Task: estimate the DFT-HSE06 result for Cd3Zn2Te5 [I-4m2].
Answer: calculated E_g 1.8 eV
Experimentally, Zn0.40Cd0.60Te (alloy, F-43m) has a band gap of 1.84 eV (film, 4.5 K, exciton photoluminescence plus binding energy).

Task: estimate the DFT (LDA) result for V2PdAg [P4/mmm, No. 123].
Answer: enthalpy of formation 0.1 eV/atom

Task: estimate the r2SCAN+D3(BJ) result for C6Br8O4 [P-1, No. 2] (at 3 GPa).
Answer: m_e* 3.95 m_e

Task: estimate the r2SCAN+D3(BJ)-ATM result for Ta2MoWSi2C6 [Cm, No. 8].
Answer: density of states within about 0.4 eV of the Fermi energy 0.375 states/eV per atom